DFT results

Task: estimate the optB86b-vdW result for sylvanite AgAuTe4.
Answer: cell volume per atom 28 Å³ per atom
Experiment gives it a volume of 27.76 Å³/atom (diffraction).

Task: estimate the DFT-PBE result for monoclinic sodium antimony disulfide (C2/c, #15).
Answer: cell volume per atom 25 Å³ per atom
In experiments on NaSbS2 (P-1), the volume is 23.95 Å³/atom (diffraction).

Q: What does r²SCAN+U+rVV10 with independent particles and HSE06's gap, where absorption reaches 1 per μm give for CdCl2-type NiI2 (R-3m) (on the r2SCAN+U+rVV10 structure) (remark: by direct transitions alone, 0.37 eV above the indirect gap)?
A: The calculated optical band gap energy is 2.73 eV.
When it is measured, the band gap is 1.7 eV (charge-transfer gap).

Q: What does optB88-vdW give for Nd2Te3 (neodymium(III) telluride) (Pnma, #62)?
A: The E_form is -1.5 eV atom⁻¹.
Measurements on Nd2Te3 (phase not stated) find a formation enthalpy of -190 kcal/mol (298 K).

Q: What does r²SCAN+U+rVV10 give for cubic cesium sodium iron chloride?
A: The cell volume per atom is 27 Å³ per atom.
Experiment gives Cs2NaFeCl6 (Fm-3m) a volume of 27.64 Å³/atom (300 K, diffraction).

Task: estimate the HSEsol result for layered LiCoO2 (R-3m).
Answer: K0 177 GPa
Experimentally, LiCoO2 (R-3m) has a bulk modulus of 149 GPa.

Task: estimate the RPBE result for B2 HfRh.
Answer: net magnetic moment μ 0.0 μ_B/atom

Q: What does r²SCANh give for LiZnN (F-43m) (on the r2SCAN structure)?
A: The calculated min. direct gap is 1.75 eV.
When it is measured, the band gap is 1.91 eV (at an unstated temperature).